Calculated properties

We ran DFT (PBE) on B1 TaC and found that its volume per atom is 11 Å^3/atom. Measurements on it find a volume of 11.04 Å³/atom (diffraction).